Simulation summary

compound, space group, system, theory, volume [Å3/atom], experiment
SiO2, P6222, -3% biaxial strain in the (0001) plane, PBE+D3(BJ), 13.4, unstrained SiO2 (P6222): volume = 13.23 Å³/atom (diffraction)
Y3C2Br, No. 164, "(0001) biaxial strain, ε = +0.75%", DFT-PBEsol, 19.1, -
ordered KCl0.5Br0.5, No. 166, "(0001) biaxial strain, ε = +0.75%", DFT-PBE, 35.4, -
BiSb5Se6, No. 156, -, MACE-MPA-0+D3(BJ) (machine-learned potential), 27.2, -
cubic perovskite PbGeO3, -, -1% uniaxial strain parallel to [001], DFT-PBEsol, 11.3, "unstrained PbGeO3 (R-3): volume = 17.08 Å³/atom (293 K, diffraction)"
Mn2ZrTiO6, R3, +1.5% biaxial strain in the (0001) plane, DFT (LDA), 10.9, -
Mg2Zn2Si4P3N5, P1, +2% uniaxial strain along [100], PET-OMat-S (machine-learned potential), 14.0, -
ordered Zr0.5Ti0.5S2, No. 115, -, DFT (LDA), 18.4, -
Cu4PdNiSn2, No. 25, "(001) biaxial strain, ε = -3%", DFT-PBEsol, 13.6, -
HfZr3O8, I-42m, -, SevenNet-0 (machine-learned potential), 11.6, -
ordered AlP0.5Sb0.5, No. 160, -, SevenNet-0+D3(BJ) (machine-learned potential), 23.9, -
Li2Zn2AlSb, No. 160, +1% uniaxial strain parallel to [0001], PET-OMAD-S (machine-learned potential), 18.3, -
tetragonal rutile SnO2, -, "(001) biaxial strain, ε = +1%", MACE-MPA-0 (machine-learned potential), 12.7, unstrained SnO2 (P42/mnm): volume = 11.92 Å³/atom (diffraction)
ordered Zr0.5Ti0.5O2, No. 65, "(001) biaxial strain, ε = +1%", PET-MAD-S 1.6 (machine-learned potential), 11.8, -
ZrSiO4, No. 20, -, DFT-PBE, 21.5, ZrSiO4 (I41/amd): volume = 10.94 Å³/atom (diffraction)
Ti3Ag, No. 221, -, DFT-PBEsol, 16.4, Ti3Ag (P4/mmm): volume = 17.31 Å³/atom (diffraction)